Within PET-OMAD-S (machine-learned potential), InTe-II is found to have an aggregate compressional wave velocity V$_P$ of 3.132 km/s, a polycrystalline transverse sound velocity of 1.567 km/s and a θ$_D$ from elastic constants of 170.3 K. Experiment gives InTe (I4/mcm) a Debye temperature of 169 K (single crystal, calorimetric, T^3 term of the specific heat).
Mg4SnSi (P4/mmm) was studied in LDA, where its mean atomic volume equals 22.9 Å³/atom.
Within PBEsol, delafossite CuAlO2 (R-3m) (+1% biaxial strain in the (0001) plane, other dimensions held) (remark: doubtful) is found to have an average in-plane stress (σ$_{xx}$ + σ$_{yy}$)/2 (tensile > 0) of 3.892 GPa.
AlSb (at p = 2 GPa) was studied in PBEsol, where its G$_H$ equals 28.88 GPa, its polycrystalline Young's modulus (Hill) equals 75.06 GPa, its C$_{11}$ equals 88.50 GPa, its C$_{12}$ equals 49.46 GPa and its C$_{44}$ equals 37.54 GPa. Measurements on AlSb (F-43m) at ambient pressure find a shear modulus of 32.5 GPa (isotropic average), a Young's modulus of 83 GPa (polycrystal, 298 K), a C11 of 87.69 GPa (single crystal, 298 K), a C12 of 44.3 GPa (300 K) and a C44 of 40.76 GPa.
L12 Ni$_3$Ge (+2.4% [111] uniaxial strain) was studied in PBE, where its mean atomic volume equals 11.6 Å³/atom.
InP was studied in PBEsol, where its G$_H$ equals 32.27 GPa, its polycrystalline Young's modulus (Hill) equals 83.40 GPa, its C$_{11}$ equals 94.68 GPa, its C$_{12}$ equals 53.01 GPa and its C$_{44}$ equals 43.28 GPa. Measurements on InP (F-43m) find a shear modulus of 34 GPa, a Young's modulus of 89 GPa, a C11 of 102.2 GPa (zinc-blende, single crystal, 298 K, average of three measurements, ultrasound velocity), a C12 of 58 GPa (zincblende) and a C44 of 45.6 GPa.
ordered Mo$_{0.25}$W$_{0.75}$ (#225) was studied in PBE (remark: doubtful: it includes the strain energy of another functional's geometry), where its mixing enthalpy (reference states: Mo and W, both in space group Im$\bar{3}$m) equals -4.284 meV per atom.
A15 PtV$_3$ (#223) was studied in r2SCAN, where its mean atomic volume equals 13.7 Å³/atom. Experimentally, it has a volume of 13.89 Å³/atom (diffraction).
Within PBE+D3(BJ), B2 MgAg (Pm-3m) (+4.5% biaxial strain in the (001) plane) is found to have a resistivity–mean free path product in the basal plane of 9.137 10⁻¹⁶ Ω m², a ρλ product along [001] of 9.095 10⁻¹⁶ Ω m² and an elastic strain energy of 18.80 meV per atom.
Within BLYP, AlBaGeH (#156) (+1% equibiaxial strain in (0001)) is found to have a calculated E$_g$ of 0.84 eV.
Within LDA, perovskite TaKO$_3$ is found to have a mean atomic volume of 12.3 Å³/atom. Experimentally, it has a volume of 12.69 Å³/atom (298 K, diffraction).
AlInO$_3$ (#160) (-2.4% equibiaxial strain in (0001)) was studied in PBEsol, where its polycrystalline transverse sound velocity equals 3.929 km/s and its θ$_D$ from elastic constants equals 596.8 K.